r2SCAN+U predicts that ZnMnO2 (space group I-42d) has a volume of 12.5 Å3/atom.
r²SCAN predicts that Ti$_{2}$CoNi$_{9}$ (space group P4/mmm) has a volume of 11.2 Å3/atom.
r²SCAN predicts that Co$_{3}$RuIr$_{3}$ (space group P6$_{3}$/m) has a volume of 12.9 Å3/atom.
r²SCAN predicts that NbPd15Zn4 (space group P4/mmm) has a volume of 14.7 Å3/atom.
r2SCAN+U predicts that SrLaMnWO6 (space group I-4) has a volume of 13.2 Å3/atom.
r²SCAN predicts that MgCrPd$_{14}$ (space group P4/mmm) has a volume of 14.9 Å3/atom.
r2SCAN+rVV10 gives Cs$_{2}$PbPoSe (space group P2$_{1}$/m) a volume of 49.2 Å3/atom.
r²SCAN gives Mg14NbZn (space group P-6m2) a volume of 21.3 Å3/atom.
r2SCAN+rVV10 predicts that ordered NaHg$_{0.5}$Cd$_{0.5}$Br$_{3}$ (space group R3) has a volume of 28.5 Å3/atom.
r2SCAN+rVV10 predicts that C$_{9}$H$_{12}$OS$_{5}$ (space group P$\bar{1}$) has a volume of 10.9 Å3/atom.
r2SCAN+rVV10 gives Rb$_{2}$PaBr$_{4}$Cl$_{2}$ (space group C2/m) a volume of 33.8 Å3/atom.
r²SCAN predicts that V$_{4}$Mo$_{3}$Cr (space group P4/mmm) has a volume of 13.9 Å3/atom.
r2SCAN+rVV10 predicts that C$_{3}$H$_{6}$BrLiN$_{2}$ (space group P2$_{1}$/c) has a volume of 11.6 Å3/atom. Experiment gives C3H6BrLiN2 (P21/c) a volume of 12.48 Å³/atom (200 K, diffraction).
r²SCAN predicts that AgCo$_{5}$Se$_{8}$ (space group Cm) has a volume of 18.2 Å3/atom.
r²SCAN gives Ca3Y2Pt4 (space group P21/c) a volume of 23.1 Å3/atom.
r²SCAN predicts that CaY5 (space group Cm) has a volume of 34.5 Å3/atom.
r²SCAN gives Y$_{2}$ZnAl$_{2}$ (space group Immm) a volume of 22.2 Å3/atom.
r²SCAN gives Eu$_{2}$Au$_{2}$Sn$_{5}$ (space group P2$_{1}$/m) a volume of 25.4 Å3/atom. Experimentally, it has a volume of 25.04 Å³/atom (diffraction).
r²SCAN gives SbO(PO$_{4}$) (space group P2$_{1}$2$_{1}$2$_{1}$) a volume of 13.3 Å3/atom. Measurements on SbO(PO4) (C2/c) find a volume of 12.35 Å³/atom (diffraction).
r2SCAN+rVV10 gives NaLi$_{2}$LaBr$_{6}$ (space group R3) a volume of 28.1 Å3/atom.
r²SCAN predicts that ZrNb$_{3}$Mn$_{8}$ (space group Cm) has a volume of 15.2 Å3/atom.
r2SCAN+rVV10 predicts that C$_{24}$H$_{12}$F$_{8}$I$_{2}$N$_{6}$O$_{2}$ (space group P$\bar{1}$) has a volume of 11.4 Å3/atom.
r²SCAN predicts that Y$_{2}$MgZn$_{16}$ (space group R3m) has a volume of 15.7 Å3/atom.
r²SCAN predicts that WMoPt$_{3}$ (space group C2/m) has a volume of 15.3 Å3/atom.